Simulation summary

When Sn2Ge3Si3 (P3m1) is calculated with PBEsol, the formation energy is 0.09 eV atom⁻¹.
When Li2ThN2 (P-3) (external pressure of 6 GPa) is calculated with HSEsol, the computed energy band gap is 3.16 eV.
When beta-quartz SiO2 ((0001) biaxial strain, ε = -0.8%) is calculated with PBEsol, the volume is 13.7 A^3/atom. When unstrained SiO2 (P6222) is measured, the volume is 13.23 Å³/atom (diffraction).
When Ba2HfZrO6 (P4/mmm) is calculated with r2SCAN, the GH is 104.8 GPa, the aggregate Young's modulus Y (VRH) is 260.1 GPa, the C11 is 329.7 GPa, the C12 is 86.03 GPa and the C13 is 86.02 GPa.
When Hf2ZrS6 (R-3) is calculated with PBE+D3(BJ), the lattice parameter a is 6.252 Å, the unit cell dimension c is 17.23 Å, the density ρ is 5.471 g/cm3, the mean nearest-neighbour distance is 2.538 Å, the distance from hafnium to the closest atom in its first coordination shell is 2.535 Å and the maximum distance from Hf to its first-shell neighbors is 2.536 Å.
We ran PBE+D4 on CuSe3 (P4/mmm) (remark: doubtful) and found that its electronic DOS in a window of about ±0.2 eV centered on the Fermi energy is 0.377 states/eV per atom and its mean carrier speed at the Fermi energy is 11.31 10⁵ m/s.
When MnFe3PdNi3 (P4mm) (+1% uniaxial strain along [110]) is calculated with PBE (remark: doubtful), the magnetic moment per atom is 1.77 μB per atom.
We ran PBE on TaMnGe4 (C2/m) and found that its computed energy band gap is 0.00 eV.
We ran PBEsol on CuPt-ordered Ga2PAs (R3m) and found that its volume is 21.3 A^3/atom.
We ran revPBE on fluorite HfO2 and found that its computed energy band gap is 3.79 eV. As measured, HfO2 (amorphous) has a band gap of 5.7 eV (electron energy loss spectroscopy).
We ran r2SCAN on a two-dimensional crystal of Hf2TiSe6 (uniaxial strain of +2% parallel to the shortest primitive vector, no Poisson relaxation) and found that its ionization potential (IP) is 5.78 eV.
We ran LAK on SnSiO4 (Cc) (+2.4% uniaxial strain along [010], other dimensions held) and found that its computed lowest direct bandgap is 3.799 eV.
When Nb3WMo3 (R3m) (+2% biaxial strain in the (0001) plane) is calculated with r2SCAN, the computed energy band gap is 0.00 eV.
When Cs2AuTlI6 (P4/mmm) is calculated with r2SCAN, the electronic DOS in a window of about ±0.2 eV centered on the Fermi energy is 0.302 states/eV per atom.
When RuSi2 (Fm-3m) is calculated with PW91, the volume is 15.6 A^3/atom.
When InGaAlP3 (Cm) is calculated with PBE, the CBM effective mass is 0.15 m_e.
We ran optB88-vdW on 1T-TaSe2 (P-3m1) (+2% equibiaxial strain in (0001), other strain components zero) and found that its electronic DOS in a window of about ±0.2 eV centered on the Fermi energy is 0.663 states/eV per atom, its mean carrier speed at the Fermi energy is 4.170 10⁵ m/s, its E(ε) − E(0) is 9.140 meV/atom and its half-trace of the in-plane stress tensor (compression negative) is 2.928 GPa.
When CdCuS2 (P3m1) is calculated with PBEsol, the volume is 20.5 A^3/atom.
When AuAg2PdIn (R3m) ((0001) biaxial strain, ε = -2.4%) is calculated with r2SCAN, the strain along the (0001) plane normal is 2.708 %.
When Tl2Ge2Br3I3 (Cm) is calculated with LAK (remark: doubtful: it includes the strain energy of another functional's geometry), the formation energy is -0.75 eV atom⁻¹.
We ran PET-MAD-S 1.6 (machine-learned potential) on spinel ZnGa2O4 (Fd-3m) (+3.6% [111] uniaxial strain, lateral dimensions fixed) and found that its E(ε) − E(0) is 13.68 meV/atom and its uniaxial stress σ (positive in tension) is 11.62 GPa.
We ran PBEsol on AgCu (P4/mmm) (uniaxial strain ε = -1.5% along [001]) (remark: doubtful: the k-mesh, or the interpolation on it, may be too coarse) and found that its E(ε) − E(0) is 1.128 meV/atom and its uniaxial stress σ (positive in tension) is -1.014 GPa.
When NiSi2 (I4/mmm) is calculated with PET-OMat-S (machine-learned potential), the formation energy is 0.01 eV atom⁻¹. Measurements on NiSi2 (Fm-3m) find a formation enthalpy of -87 kJ/mol.
We ran PBE on Mg2WGeO6 (R3) (remark: doubtful) and found that its CBM effective mass is 4.31 m_e.
We ran PBEsol on PbBaZr2O6 (P4/mmm) and found that its formation energy is -2.95 eV atom⁻¹.
We ran PBEsol on TaW3C2 (P63/mmc) (at 12 GPa) and found that its ΔV/V is -3.592 %.
We ran RPBE on ZrTiGe2 (Pmmn) and found that its electronic DOS in a window of about ±0.2 eV centered on the Fermi energy is 0.440 states/eV per atom.
When Ga4PAsSb2 (P3m1) is calculated with PBE, the formation energy is -0.21 eV atom⁻¹.
When MgZn2Te3 (P-4m2) is calculated with PBE, the CBM effective mass is 0.12 m_e.
When Pt (Fm-3m) is calculated with GFN1-xTB (tight binding), the C11 is 197.7 GPa, the C12 is 192.4 GPa and the C44 is -33.40 GPa. In the lab, Pt (Fm-3m) shows a C11 of 347 GPa (cubic, single crystal, 298 K), a C12 of 251 GPa (fcc) and a C44 of 73.4 GPa (single crystal, 300 K, inelastic X-ray scattering).
We ran LDA on Fe3Pt2 (P4/mmm) and found that its electronic DOS in a window of about ±0.2 eV centered on the Fermi energy is 1.272 states/eV per atom, its DOS spin polarization near EF is -20.21 % and its largest atomic spin magnetic moment is 2.929 Bohr magnetons.
When In2NP (R3m) is calculated with LAK (remark: doubtful: it includes the strain energy of another functional's geometry), the formation energy is -0.11 eV atom⁻¹.